Simulation summary

When tetragonal PbS (lead sulfide) (space group I4/mmm, No. 139) is calculated with HSE06, the optical dielectric constant is 9.58, the n is 3.09, the double refraction is 0.802, the normal-incidence reflectance below the band gap is 0.262 and the electronic polarizability is 10.1 Å³ per formula unit. Experimentally, PbS (Fm-3m) has a refractive index of 4.01 (at 10000 nm). Experimentally, PbS (phase not stated) has an electronic permittivity of 17.2 (optical frequency).
We ran HSE06 on monoclinic gadolinium oxide and found that its optical dielectric constant is 4.05, its n is 2.01, its double refraction is 0.039, its normal-incidence reflectance below the band gap is 0.113 and its electronic polarizability is 8.71 Å³ per formula unit. When Gd2O3 (C2/m) is measured, the refractive index is 2.04 (B, at 589 nm). When Gd2O3 (Ia-3) is measured, the electronic permittivity is 4.4 (square of refractive index).
When BaCa2P2 (space group P-3m1) is calculated with HSE06, the optical dielectric constant is 5.93, the n is 2.43, the double refraction is 0.051, the normal-incidence reflectance below the band gap is 0.174 and the electronic polarizability is 22.7 Å³ per formula unit.
We ran HSE06 on MoO3 (space group Pc) and found that its optical dielectric constant is 4.83, its n is 2.20, its double refraction is 0.258, its normal-incidence reflectance below the band gap is 0.140 and its electronic polarizability is 7.27 Å³ per formula unit. In experiments on MoO3 (Pnma), the electronic permittivity is 5.31 and the refractive index is 2.3.
When GaO (space group Immm) is calculated with r²SCAN, the optical dielectric constant is 4.47, the ε_0 − ε_∞ is 10.7, the n is 2.12, the double refraction is 0.154, the normal-incidence reflectance below the band gap is 0.128 and the electronic polarizability is 3.43 Å³ per formula unit.
We ran r²SCAN+U and HSE06 on rhombohedral BaMn₃(CO₃)₄ (space group R32, No. 155) (remark: has imaginary modes) and found that its optical dielectric constant is 2.89, its n is 1.70, its double refraction is 0.180, its normal-incidence reflectance below the band gap is 0.067, its electronic polarizability is 21.8 Å³ per formula unit and its ω_LO,max is 1595 1/cm.
When monoclinic Ag(NO₃)₂ (silver(II) nitrate) (space group P2₁/c, No. 14) is calculated with r²SCAN+rVV10 and HSE06, the optical dielectric constant is 3.81, the ε_0 − ε_∞ is 2.45, the n is 1.95, the double refraction is 0.335, the normal-incidence reflectance below the band gap is 0.104 and the electronic polarizability is 12.6 Å³ per formula unit.
When ReO3-type CaHfF₆ is calculated with r²SCAN, the optical dielectric constant is 1.88, the ε_0 − ε_∞ is 3.29, the n is 1.37, the double refraction is 0.000, the normal-incidence reflectance below the band gap is 0.024 and the electronic polarizability is 8.30 Å³ per formula unit.
When rhombohedral MgAl₁₀O₁₆ (space group R3m, No. 160) is calculated with HSE06, the optical dielectric constant is 2.92, the n is 1.71, the double refraction is 0.012, the normal-incidence reflectance below the band gap is 0.069 and the electronic polarizability is 23.4 Å³ per formula unit. Experimentally, MgAl10O16 (spinel, Fd-3m) has a refractive index of 1.729 (at 589 nm, synthetic, MgO.5Al2O3).
We ran HSE06 on rutile titanium dioxide (space group P4₂/mnm, No. 136) and found that its optical dielectric constant is 6.04, its n is 2.46, its double refraction is 0.207, its normal-incidence reflectance below the band gap is 0.178 and its electronic polarizability is 4.67 Å³ per formula unit. Experiment gives it an electronic permittivity of 7.37 (rutile, weighted mean over directions), a refractive index of 2.6 (rutile, single crystal, at 1000 nm) and a size of the birefringence of 0.29 (rutile, at 589 nm, uniaxial positive).
We ran r²SCAN on rhombohedral Ba₂SrUO₆ (space group R-3, No. 148) (remark: has imaginary modes) and found that its optical dielectric constant is 3.90, its ε_0 − ε_∞ is 17.3, its n is 1.97, its double refraction is 0.027, its normal-incidence reflectance below the band gap is 0.107 and its electronic polarizability is 20.5 Å³ per formula unit.
We ran HSE06 on monoclinic SrCa₂SnSe₄ (space group P2/m, No. 10) and found that its optical dielectric constant is 6.44, its n is 2.54, its double refraction is 0.081, its normal-incidence reflectance below the band gap is 0.189 and its electronic polarizability is 33.8 Å³ per formula unit.
We ran HSE06 on alpha′H-dicalcium silicate and found that its optical dielectric constant is 2.88, its n is 1.70, its double refraction is 0.006, its normal-incidence reflectance below the band gap is 0.067 and its electronic polarizability is 8.36 Å³ per formula unit. In the lab, it shows a refractive index of 1.654 (powder, at 589 nm, greatest principal value, petrographic microscope) and a size of the birefringence of 0.012 (γ).
We ran r²SCAN on orthorhombic Pb₄IF₇ (space group Cmcm, No. 63) (remark: has imaginary modes) and found that its optical dielectric constant is 3.98, its n is 2.00, its double refraction is 0.082, its normal-incidence reflectance below the band gap is 0.110, its electronic polarizability is 27.2 Å³ per formula unit and its ω_LO,max is 376 1/cm.
When orthorhombic NpI₃ (neptunium triiodide) (space group Cmcm, No. 63) is calculated with HSE06, the optical dielectric constant is 5.40, the n is 2.32, the double refraction is 0.374, the normal-incidence reflectance below the band gap is 0.159 and the electronic polarizability is 21.4 Å³ per formula unit.
We ran r²SCAN on orthorhombic LaTiO₂N (lanthanum titanium oxynitride) (space group I2₁2₁2₁, No. 24) (remark: has imaginary modes) and found that its optical dielectric constant is 7.71, its n is 2.78, its double refraction is 0.449, its normal-incidence reflectance below the band gap is 0.221, its electronic polarizability is 10.1 Å³ per formula unit and its ω_LO,max is 888 1/cm.
We ran HSE06 on monoclinic rubidium tantalate and found that its optical dielectric constant is 3.31, its n is 1.82, its double refraction is 0.128, its normal-incidence reflectance below the band gap is 0.084 and its electronic polarizability is 8.65 Å³ per formula unit.
When orthorhombic Li₂SiO₃ (lithium metasilicate) (space group Cmc2₁, No. 36) is calculated with r²SCAN, the optical dielectric constant is 2.56, the ε_0 − ε_∞ is 3.49, the n is 1.60, the double refraction is 0.023, the normal-incidence reflectance below the band gap is 0.053 and the electronic polarizability is 4.78 Å³ per formula unit. In experiments on Li2SiO3 (Cmc21), the refractive index is 1.599 (at 589 nm, along c).
We ran HSE06 on monoclinic Y₂ZnO₄ (space group C2/m, No. 12) and found that its optical dielectric constant is 3.57, its n is 1.89, its double refraction is 0.059, its normal-incidence reflectance below the band gap is 0.095 and its electronic polarizability is 10.8 Å³ per formula unit.
We ran r²SCAN on tetragonal Ba₄YCuW₂O₁₂ (space group P4/mmm, No. 123) (remark: has imaginary modes) and found that its optical dielectric constant is 5.24, its n is 2.29, its double refraction is 0.004, its normal-incidence reflectance below the band gap is 0.154, its electronic polarizability is 40.4 Å³ per formula unit and its ω_LO,max is 696 1/cm.
We ran HSE06 on parawollastonite (CaSiO3) (space group P21/c) and found that its optical dielectric constant is 2.62, its n is 1.62, its double refraction is 0.015, its normal-incidence reflectance below the band gap is 0.056 and its electronic polarizability is 5.55 Å³ per formula unit. In experiments on it, the refractive index is 1.63 (wollastonite, monoclinic, at 589 nm, mean index, natural mineral) and the size of the birefringence is 0.015 (wollastonite, monoclinic, at 589 nm, mean value, natural mineral).
We ran HSE06 on SI2O6 (space group C2/c) and found that its optical dielectric constant is 4.38, its n is 2.09, its double refraction is 0.631, its normal-incidence reflectance below the band gap is 0.125 and its electronic polarizability is 18.1 Å³ per formula unit.
We ran r²SCAN on cubic VRuAs (space group F-43m, No. 216) and found that its optical dielectric constant is 25.4, its ε_0 − ε_∞ is 19.5, its n is 5.04, its double refraction is 0.000, its normal-incidence reflectance below the band gap is 0.448 and its electronic polarizability is 10.1 Å³ per formula unit.
When orthorhombic InAlP₂Se₈ (space group P222, No. 16) is calculated with HSE06, the optical dielectric constant is 4.84, the n is 2.20, the double refraction is 0.079, the normal-incidence reflectance below the band gap is 0.140 and the electronic polarizability is 48.1 Å³ per formula unit.